DFT-PBEsol predicts that Ti3NbAl2 (space group P-3m1) has a logarithmic mean energy of the phonons that couple of 20.3 meV, a London penetration depth without defects of 87 nm, a coherence length without defects of 37 nm, a spread of the superconducting gap over the Fermi surface of 36 % and a product of λ and the phonons' mean square energy of 340 meV².

DFT-r2SCAN predicts that the (112) surface of Ni6AlGe (space group P4/mmm) has a surface energy of 1.95 J/m².

r2SCAN+rVV10 gives In2AlPS3 (space group Cm) an energy of formation of -0.74 eV per atom.

DFT-r2SCAN gives PdBe5 (space group F-43m) a shear modulus of 142 GPa and a Young's modulus of 325 GPa.

DFT-r2SCAN gives a (121) slab of FeCoB2 (space group Pmn21) a surface energy of 2.37 J/m².

r2SCAN+rVV10 predicts that a (010) slab of SrInI3 (space group Cmcm) has an ionization potential of 5.82 eV.

r2SCAN+rVV10 predicts that KNaTe (space group Pnma) has a density of 3.16 g/cm³, an energy above competing phases of -53 meV/atom and a cohesive energy of 2.73 eV/atom.

r2SCAN+rVV10 gives Zr3NbSe8 (space group R-3m) a net moment of 0.00 μB per atom.

r2SCAN+DMFT at 600 K with a fixed double counting, paramagnetic gives Co4ZnSi3 (space group R3) a paramagnet's gap by DMFT of 0.0 eV, a mass enhancement by DMFT of 1.43, an electronic heat capacity coefficient γ by DMFT, per formula unit of 24.8 mJ/(mol K²), a largest instantaneous local moment along one axis by DMFT of 1.31 μB and a paramagnet's largest lasting local moment along one axis by DMFT of 0.22 μB.

DFT-HSE06 predicts that RbBiS2 (space group R-3m) has a theoretical band gap of 2.06 eV. Experimentally, it has a band gap of 1.36 eV (300 K, thermal gap).

r2SCAN+U+rVV10 gives Mg3NiO4 (space group Pm-3m) a density of 4.41 g/cm³ and an energy above competing phases of -5 meV/atom.

r2SCAN+rVV10 gives a (213) slab of SrS2 (space group I4/mcm) a surface energy of 0.80 J/m².

r2SCAN+rVV10 predicts that a (-111) slab of Te2Br2Cl2 (space group P1) has a surface energy of 0.23 J/m².

anisotropic Eliashberg theory in r2SCAN predicts that Ba4Nb4O11 (space group P4/mmm) has a superconducting temperature by anisotropic Eliashberg theory in r2SCAN of 0.0 K.

DFT-r2SCAN predicts that the (10-2) surface of ScHf4NbSi4 (space group Pm) has a surface energy of 2.27 J/m².

DFT-r2SCAN predicts that NaBeAsO4 (space group I-4) has a theoretical band gap of 5.25 eV.

DFT-r2SCAN predicts that NaSrPO4 (space group P61) has a density of 3.50 g/cm³, an energy above competing phases of 33 meV/atom and a cohesive energy of 5.35 eV/atom.

r2SCAN+rVV10 predicts that a (01-15) slab of ZnInAsTe (space group R3m) (remark: may be polar) has a surface energy of 0.75 J/m².

DFT-HSE06 gives InSiS3 (space group P-31m) a theoretical band gap of 2.56 eV.

DFT-r2SCAN predicts that BaCaGe (space group Pnma) has a bulk modulus of 32 GPa.

DFT-r2SCAN predicts that Ca2Pt12Si7 (space group P-3) has a volume of 15.8 Å³ per atom.

DFT-r2SCAN gives NdFe4B4 (space group P42/n) a density of 6.98 g/cm³, an energy above competing phases of 47 meV/atom and a states at Fermi level of 0.42 per eV per atom.

DD-RSH-CAM with spin-orbit coupling predicts that Bi2SiO5 (space group Cmc21) has a theoretical excess of the least direct gap over the band gap by DD-RSH-CAM of 0.00 eV.

DFT-r2SCAN predicts that a (100) slab of tetragonal Fe3B (space group I-4) has a surface energy of 2.63 J/m².